SnMgS2 (space group P4mm) by GW (G0W0@PBEsol) => calculated band gap 1.32 eV
tetragonal N₂VW (space group P4/mmm, No. 123) by PBE => near-Fermi-level density of states (DOS, window half-width ≈ 0.2 eV) 0.729 states/eV per atom, avg. Fermi velocity vF 4.241 10⁵ m/s, spin polarization P close to the Fermi level 18.14 %, maximum atom-resolved spin moment 0.942 μ_B
tetragonal HgOsTaZn (space group P4mm, No. 99), external pressure of 8 GPa by PBEsol => cell volume per atom 15.7 Å^3/atom
hexagonal gallium(III) phosphide, +2.4% axial strain in the [112̄0] direction by GFN1-xTB (tight binding) => strain energy 3.990 meV per atom, σ (uniaxial, tension positive) 2.350 GPa
monoclinic B₅N₆Sb (space group Cm, No. 8), lattice fixed to that of AlB₅N₆ by rev-vdW-DF2 => conduction-band effective mass 1.00 m₀
rhombohedral ordered Al₁.₅Ga₀.₅O₃ (space group R3̄, No. 148), +2% (0001) biaxial strain by PET-MAD-S 1.6 (machine-learned potential) => cell volume per atom 9.1 Å^3/atom
tetragonal GeO₈SiZn₄ (space group I4̄, No. 82), +2% axial strain in the [110] direction by MACE-MPA-0+D3(BJ) (machine-learned potential) => strain energy 1.506 meV per atom, σ (uniaxial, tension positive) 2.053 GPa
S₆Sn₂Ti, 2D slab by WC => E_vac − E_CBM 5.91 eV
monoclinic FeNi (space group C2/m, No. 12) by PW91 => net magnetic moment μ 1.59 μ_B/atom; vs observed: Fe0.5Ni0.5 (alloy, Fm-3m): saturation moment per atom 1.69 μB (experimental value quoted from Swartzendruber et al.)
hexagonal Pt₂Si₃ (space group P6₃/mmc, No. 194), +0.8% (0001) biaxial strain by PBE => cell volume per atom 16.4 Å^3/atom
trigonal Ni₂Pd (space group P3̄m1, No. 164) by EAM (force field) => elastic constant C44 47.08 GPa, ν_VRH 0.336, longitudinal sound velocity vl (polycrystalline) 4.662 km s⁻¹, polycrystalline transverse sound velocity 2.319 km s⁻¹, Debye temperature derived from elastic moduli 334.0 K
orthorhombic NaO₆SrTa₂ (space group Cmmm, No. 65), +2% (001) biaxial strain by LAK => cell volume per atom 13.3 Å^3/atom
monoclinic Al₉Fe₃Sm (space group C2/m, No. 12) by PBE => lattice parameter along the a axis 5.057 Å, lattice constant b 12.59 Å, lattice parameter c 6.696 Å, angle between the a and c axes of the conventional cell 111.3 degrees
Zn4S3Se (space group P3m1), +2% uniaxial strain along [0001], other dimensions held by PET-MAD-S 1.6 (machine-learned potential) => strain energy 3.434 meV per atom, σ (uniaxial, tension positive) 2.645 GPa
hexagonal GaO₃Sc (space group P6₃cm, No. 185) by PBEsol => E_f -2.79 eV/atom
hexagonal ordered Si₀.₅Ge₀.₅ (space group P6₃/mmc, No. 194) by PW91 => near-Fermi-level density of states (DOS, window half-width ≈ 0.2 eV) 0.373 states/eV per atom, avg. Fermi velocity vF 11.35 10⁵ m/s, total-energy difference E − E_Cm 324.0 meV per atom
CoPtCu6 (space group P-6m2) by LAK => net magnetic moment μ 0.22 μ_B/atom
4H-zinc sulphide, -2.25% (0001) biaxial strain by PET-OMat-S (machine-learned potential) => strain energy 9.670 meV per atom, mean in-plane stress σ∥ (positive = tensile) -3.492 GPa
8H-silicon carbide, +1.6% (0001) biaxial strain by HSE06@PBE => calculated Eg (direct) 3.872 eV; vs observed: unstrained SiC (3C, F-43m): smallest direct gap 6.0 eV (298 K)
cubic Ag₃Hg (space group Pm3̄m, No. 221) by LDA => cell volume per atom 17.0 Å^3/atom
In3GaN4 (space group P3m1) by LDA (remark: without LO-TO splitting) => highest optical phonon frequency at Γ 670 cm-1
monoclinic Al₂GaInP₄ (space group Cm, No. 8) by r²SCAN => conduction-band effective mass 0.34 m₀
trigonal LaLi₃PSb (space group P3m1, No. 156) by SevenNet-0 (machine-learned potential) => cell volume per atom 20.6 Å^3/atom
cubic ordered Mg₀.₅Cd₀.₅Ag (space group Fm3̄m, No. 225) by r²SCAN => elastic constant C44 55.29 GPa, ν_VRH 0.361
orthorhombic ordered W₀.₅Mo₀.₅ (space group Cmmm, No. 65), +2% (010) biaxial strain by PW91 => near-Fermi-level density of states (DOS, window half-width ≈ 0.2 eV) 0.565 states/eV per atom, avg. Fermi velocity vF 7.524 10⁵ m/s
orthorhombic Cl₃I₃Rb₂Sn₂ (space group Pmmm, No. 47), external pressure of 0.5 GPa by HSE06 => calculated Eg (direct) 0.578 eV
orthorhombic HfLaNO₂ (space group Pmma, No. 51), external pressure of 6 GPa by PBEsol => calculated Eg (direct) 1.267 eV; vs observed: HfLaNO2 (Pnma) at ambient pressure: band gap 3.35 eV
hexagonal AlC₂Cr₄Sn (space group P6̄m2, No. 187) by PBEsol => E_f -0.09 eV/atom
CoCdB2 (space group Amm2) by PBE => cell volume per atom 11.1 Å^3/atom
cubic disodium oxide (Na₂O) (space group Fm3̄m, No. 225), -2.4% axial strain in the [111] direction by PBE => lattice parameter along the a axis 5.575 Å, ρ 2.377 g cm⁻³, average distance from each atom to its closest neighbor 2.372 Å, min. Na–1NN distance 2.372 Å, longest center-to-vertex distance in the Na coordination polyhedron 2.428 Å, average lateral strain 0.682 %; vs observed: unstrained Na2O (Fm-3m): density 2.36 g/cm³; unstrained Na2O (fluorite, Fm-3m): a = 5.55 Å (X-ray diffraction)
orthorhombic HfSe₈Ti₂V (space group Pmmm, No. 47) by PBE => ρ 5.614 g cm⁻³, average distance from each atom to its closest neighbor 2.524 Å, lattice parameter along the a axis 3.621 Å, lattice constant b 8.826 Å, lattice parameter c 8.855 Å, ⟨dNN⟩ (Se site, 3-fold coordination) 2.570 Å
hexagonal AuO₂Sc (space group P6₃/mmc, No. 194), -1.5% (0001) biaxial strain by PBEsol (remark: doubtful) => average distance from each atom to its closest neighbor 2.054 Å, min. O–1NN distance 2.041 Å